First-principles data

PBE+U predicts that Li₂MnTa₂O₇ (Cmcm) has a cell length a of 18.33 Å, a b lattice parameter of 5.397 Å and a c-axis length of 5.604 Å. DFT-PBEsol predicts that La₂TiFeO₆ (R3̄) ((0001) in-plane biaxial strain of +2%) has a cell length a of 5.711 Å, a c-axis length of 12.99 Å, a ρ of 6.481 g/cm^3, an average nearest-neighbor distance of 2.068 Å, a min. Ti–1NN distance of 1.970 Å and a first-shell Ti bond distance (max.) of 1.970 Å. DFT-PBE predicts that Ni₂In₂Bi (P3m1) has a cell length a of 4.428 Å, a c-axis length of 11.83 Å, a ρ of 9.192 g/cm^3 and an average nearest-neighbor distance of 2.692 Å. rVV10 gives TaSn₄S₁₀ (P3̄m1) (under uniaxial strain of -1.6% in the [11̄00] direction) a cell length a of 3.634 Å, a c-axis length of 29.49 Å, a ρ of 4.760 g/cm^3, an average nearest-neighbor distance of 2.576 Å, a min. S–1NN distance of 2.538 Å and a first-shell S bond distance (max.) of 2.607 Å. DFT-PBE predicts that B2S2Te (I41md) (-1.2% uniaxial strain along [110]) has a cell length a of 6.229 Å, a c-axis length of 8.751 Å, a ρ of 4.174 g/cm^3, an average nearest-neighbor distance of 2.008 Å, a min. Te–1NN distance of 2.259 Å and a first-shell Te bond distance (max.) of 2.259 Å. DFT-PBEsol gives TiW₃C₂N₂ (P3m1) (under uniaxial strain of -0.8% in the [11̄00] direction) a cell length a of 2.867 Å, a c-axis length of 11.23 Å, a ρ of 13.46 g/cm^3, an average nearest-neighbor distance of 2.150 Å, a min. W–1NN distance of 2.127 Å and a first-shell W bond distance (max.) of 2.210 Å. Experimentally, HfC (B1, Fm-3m) at ambient pressure has a = 4.628 Å. Experimentally, HfC (cubic, Fm-3m) at ambient pressure has a density of 12.76 g/cm³ (theoretical (fully dense)). DFT-PBEsol predicts that rock-salt HfC (under 3 GPa pressure) has a cell length a of 4.599 Å, a ρ of 13.01 g/cm^3, an average nearest-neighbor distance of 2.299 Å and an average distance from the Hf site to its 6 nearest neighbors of 2.299 Å. DFT-PBE gives CdHg₃STe₃ (Pmm2) (under uniaxial strain of +0.75% in the [100] direction) a cell length a of 4.625 Å, a b lattice parameter of 9.205 Å, a c-axis length of 6.420 Å, a ρ of 6.859 g/cm^3, an average nearest-neighbor distance of 2.742 Å and a min. Te–1NN distance of 2.842 Å. DFT-PBE predicts that K₂BrI (P4/mmm) has a cell length a of 4.200 Å, a c-axis length of 8.396 Å, a ρ of 3.195 g/cm^3, an average nearest-neighbor distance of 3.609 Å, a min. I–1NN distance of 3.695 Å and a first-shell I bond distance (max.) of 3.695 Å. In the lab, MgBe2N2 (P-3m1) shows a = 2.955, c = 5.088 Å (diffraction). DFT-PBEsol predicts that MgBe₂N₂ (P3̄m1) has a cell length a of 2.940 Å, a c-axis length of 5.066 Å, a ρ of 3.081 g/cm^3 and an average nearest-neighbor distance of 1.851 Å. DFT (r2SCAN) gives KGeI3 (Pm-3m) a cell length a of 5.889 Å, a ρ of 4.004 g/cm^3 and an average nearest-neighbor distance of 3.188 Å. DFT-PBEsol gives PbZnSeTe (Fmmm) (under 4 GPa pressure) a cell length a of 7.293 Å, a b lattice parameter of 8.999 Å, a c-axis length of 11.31 Å, a ρ of 8.572 g/cm^3, an average nearest-neighbor distance of 2.859 Å and a min. Pb–1NN distance of 2.820 Å. rev-vdW-DF2 gives Ge4SSeTe2 (Pm) (-1% biaxial strain in the (001) plane) a cell length a of 4.415 Å, a b lattice parameter of 3.972 Å, a c-axis length of 11.45 Å, a ρ of 5.433 g/cm^3, an average nearest-neighbor distance of 2.578 Å and a min. Te–1NN distance of 2.767 Å. DFT-PBEsol gives MgZn₃S₄ (Pm) (under uniaxial strain of -1.2% in the [010] direction) a cell length a of 6.292 Å, a b lattice parameter of 3.787 Å, a c-axis length of 6.694 Å, a ρ of 3.630 g/cm^3, an average nearest-neighbor distance of 2.328 Å and a min. S–1NN distance of 2.300 Å. PBE+U gives Ni₂SeO₄ (P4₁22) a cell length a of 6.196 Å and a c-axis length of 8.456 Å. DFT-PBE gives SnSi₃O₈ (C2) (under 10 GPa pressure) a cell length a of 6.546 Å, a b lattice parameter of 6.406 Å, a c-axis length of 6.695 Å, a ρ of 3.916 g/cm^3, an average nearest-neighbor distance of 1.653 Å and a min. O–1NN distance of 1.615 Å. PBE+D3(BJ) predicts that W2Mo2SeTe7 (Pm) (+2% biaxial strain in the (001) plane) has a cell length a of 6.408 Å, a b lattice parameter of 3.521 Å, a c-axis length of 13.07 Å, a ρ of 8.671 g/cm^3, an average nearest-neighbor distance of 2.699 Å and a min. W–1NN distance of 2.526 Å. Experimentally, Co4Ti4Si7 (I4/mmm) has a = 12.513, c = 4.934 Å (V phase, tetragonal, Ti4Ni4Si7 type). DFT-PBE gives Co₄Ti₄Si₇ (I4/mmm) a cell length a of 12.51 Å and a c-axis length of 4.924 Å. Experimentally, unstrained NiSi (B31 (MnP type), Pnma) has a density of 5.86 g/cm³. DFT-PBEsol predicts that B20 NiSi (P2₁3) (under uniaxial strain of +2.4% in the [111] direction) has a cell length a of 4.482 Å, a ρ of 6.407 g/cm^3, an average nearest-neighbor distance of 2.348 Å, a min. Si–1NN distance of 2.337 Å, a first-shell Si bond distance (max.) of 2.444 Å and a strain averaged over the two transverse directions of -0.773 %. DFT-PBEsol gives GaAlSb2 (P-4m2) a cell length a of 4.338 Å, a c-axis length of 6.121 Å, a ρ of 4.904 g/cm^3 and an average nearest-neighbor distance of 2.653 Å. DFT-PBE gives Li₄GaBSb₂ (R3̄m) a cell length a of 4.615 Å, a c-axis length of 44.97 Å, a ρ of 4.226 g/cm^3, an average nearest-neighbor distance of 2.707 Å, a min. Sb–1NN distance of 2.672 Å and a first-shell Sb bond distance (max.) of 3.306 Å. DFT-PBEsol gives Na₅LiSe₆ (P6̄2m) a cell length a of 7.849 Å, a c-axis length of 5.489 Å, a ρ of 3.378 g/cm^3, an average nearest-neighbor distance of 2.705 Å, a min. Na–1NN distance of 2.948 Å and a first-shell Na bond distance (max.) of 3.075 Å. DFT-PBEsol gives TiGeSi (C2/c) a cell length a of 4.872 Å, a b lattice parameter of 8.363 Å, a c-axis length of 4.950 Å, a ρ of 5.616 g/cm^3, an average nearest-neighbor distance of 2.564 Å and an angle β between the conventional lattice vectors a and c of 119.4 degrees. DFT-PBEsol gives CdZnO₂ (P3m1) ((0001) in-plane biaxial strain of +2.4%) a cell length a of 3.454 Å, a c-axis length of 5.488 Å, a ρ of 6.144 g/cm^3, an average nearest-neighbor distance of 2.027 Å, a min. Zn–1NN distance of 1.946 Å and a first-shell Zn bond distance (max.) of 2.057 Å. DFT-PBE predicts that MnFe3 (C2/m) has a cell length a of 4.377 Å, a b lattice parameter of 2.451 Å, a c-axis length of 8.206 Å, a ρ of 8.470 g/cm^3, an average nearest-neighbor distance of 2.430 Å and an angle β between the conventional lattice vectors a and c of 97.79 degrees. As measured, unstrained BaTe (Fm-3m) has a density of 5.13 g/cm³ (298 K). As measured, unstrained BaTe (cF8, Fm-3m) has a = 7 Å. DFT-PBEsol gives rock-salt BaTe (Fm-3m) (-3% uniaxial strain along [111]) a cell length a of 6.949 Å, a ρ of 5.249 g/cm^3, an average nearest-neighbor distance of 3.475 Å, a min. Te–1NN distance of 3.475 Å, a first-shell Te bond distance (max.) of 3.475 Å and a strain averaged over the two transverse directions of 1.056 %. DFT (r2SCAN) gives In₃NPAs (P3m1) a cell length a of 4.004 Å, a c-axis length of 9.942 Å, a ρ of 5.586 g/cm^3 and an average nearest-neighbor distance of 2.385 Å. DFT-PBEsol gives Mg₂AsO₅ (Pnnm) a cell length a of 8.228 Å, a b lattice parameter of 8.389 Å, a c-axis length of 6.139 Å, a ρ of 3.190 g/cm^3, an average nearest-neighbor distance of 1.808 Å and a min. As–1NN distance of 1.712 Å. DFT-PBE gives TiTa₂IrCo₈ (Cm) ((001) in-plane biaxial strain of -1%) a cell length a of 8.853 Å, a b lattice parameter of 5.145 Å, a c-axis length of 6.351 Å, a ρ of 12.33 g/cm^3, an average nearest-neighbor distance of 2.532 Å and a min. Ta–1NN distance of 2.529 Å. DFT (r2SCAN) predicts that La₂YAl₃O₉ (Cmmm) has a cell length a of 5.307 Å, a b lattice parameter of 15.91 Å, a c-axis length of 3.749 Å, a ρ of 6.208 g/cm^3 and an average nearest-neighbor distance of 2.022 Å. DFT-PBEsol predicts that a 2D form of HfVSe₄ (uniaxial strain εxx = -0.5%, x ∥ shortest lattice vector) has a cell length a of 3.496 Å, a b lattice parameter of 6.108 Å, an average nearest-neighbor distance of 2.538 Å, a distance between the outermost atomic planes of 3.234 Å, a min. Hf–1NN distance of 2.624 Å and a first-shell Hf bond distance (max.) of 2.630 Å. DFT-PBEsol predicts that Pb₃ZrTi₂O₉ (Pm) ((001) in-plane biaxial strain of +1.2%) has a cell length a of 5.855 Å, a b lattice parameter of 4.015 Å, a c-axis length of 8.862 Å, a ρ of 7.891 g/cm^3, an average nearest-neighbor distance of 2.021 Å and a min. O–1NN distance of 1.758 Å.